Simulation summary

Compound & Symmetry & System & Method & Remark & Bulk elastic modulus [GPa] & experiment \\
\hline
La$_2$Sb$_2$Te$_3$ & No. 166 & - & r²SCAN+rVV10 & - & 27 & - \\
MnCdSi & No. 129 & - & r2SCAN meta-GGA & not the ground state & 74 & - \\
Zn$_4$CdSeTe$_4$ & No. 44 & - & Stillinger-Weber (force field) & - & 54 & - \\
RhTa & No. 51 & - & SevenNet-l3i5 (machine-learned potential) & - & 237 & - \\
Al$_4$CoRu$_3$La$_2$ & No. 115 & keeping the La$_2$Ru$_3$CoGa$_4$ lattice & r2SCAN meta-GGA & - & 112 & - \\
W3Ge & Pm-3n & - & r2SCAN meta-GGA & - & 284 & - \\
RhCo3Ag3Pt & P-4m2 & - & MACE-MPA-0 (machine-learned potential) & - & 145 & - \\
Sr5Bi2OSe & P4/mmm & - & MACE-MPA-0 (machine-learned potential) & - & 38 & - \\
Zn$_2$Au$_2$Pd & No. 166 & - & PET-OMat-S (machine-learned potential) & - & 123 & - \\
Cu$_2$Ni$_4$Fe & No. 12 & - & DFT (PBEsol) & - & 206 & - \\
LaLuNi4Ga2 & P-6m2 & - & PET-OMat-S (machine-learned potential) & - & 90 & - \\
SrWO4 & I41/amd & - & HSE06 hybrid DFT & - & 64 & SrWO4 (scheelite, I41/a): bulk modulus = 63 GPa (powder, ADXRD in diamond-anvil cell) \\
PbZnAg$_2$Ba & No. 44 & - & PET-MAD-S 1.6 (machine-learned potential) & - & 44 & - \\
Zr2C & P-3m1 & - & DFT (PBEsol) & - & 120 & - \\
MgAg$_2$S$_2$ & No. 14 & - & PET-OMAD-S (machine-learned potential) & - & 65 & - \\
InZn$_2$LaMg & No. 22 & ordered, space group F222 & MACE-MPA-0 (machine-learned potential) & - & 58 & - \\
Al$_2$Ni$_4$ZrSc & No. 187 & - & SevenNet-l3i5 (machine-learned potential) & - & 144 & - \\
Zn$_3$Mg$_4$O$_7$ & No. 166 & - & rigid-ion Morse (force field) & - & 177 & - \\
Ta$_7$CaO$_9$ & No. 123 & - & MACE-MPA-0 (machine-learned potential) & - & 198 & - \\
Os$_2$Np & No. 227 & - & MACE-MPA-0 (machine-learned potential) & - & 257 & - \\
IrNb$_7$ & No. 166 & - & DFT (PBEsol) & - & 207 & - \\
AlK$_2$F$_6$ & No. 164 & at 15 GPa & r2SCAN meta-GGA & - & 113 & - \\
Ag$_2$Te$_3$ & No. 43 & - & r2SCAN meta-GGA & - & 25 & - \\
Mg$_5$Ba$_2$Si$_3$ & No. 99 & - & PET-MAD-S 1.6 (machine-learned potential) & - & 41 & - \\